DFT results

When Ti5SiMo2Ru4 [I4/mmm] is calculated with SevenNet-0 (machine-learned potential), the volume is 14.7 Å³ per atom.

We ran PET-MAD-S 1.6 (machine-learned potential) on LiHg2BSe4 [I-4] (+1.5% biaxial strain in the (001) plane) (remark: without LO-TO splitting) and found that its highest zone-center phonon frequency is 535 cm⁻¹.

We ran SevenNet-0+D3(BJ) (machine-learned potential) on alpha-N [Pa-3] and found that its volume is 22.3 Å³ per atom.

When Ta3Nb3As3Sb2P [C2] (-2.25% biaxial strain in the (001) plane) is calculated with DFT-PBEsol, the volume is 17.4 Å³ per atom.

Experimentally, unstrained Se (P3221) has a smallest direct gap of 1.95 eV (at an unstated temperature). We ran DFT (LDA) on trigonal Se [P3121] (+1% uniaxial strain along [0001]) (remark: doubtful: it relaxed to a cell whose proportions differ from the given one's by over 8%) and found that its calculated smallest direct gap is 0.129 eV.

When Ba2Pd [I4/mmm] is calculated with r²SCAN-L, the calculated band gap is 0.00 eV.

We ran vdW-DF3-opt2 on MgZn3S4 [R3m] and found that its volume is 20.3 Å³ per atom.

When ZrTe [P-6m2] (+0.75% uniaxial strain along [11-20]) is calculated with WC (remark: without LO-TO splitting), the highest zone-center phonon frequency is 203 cm⁻¹.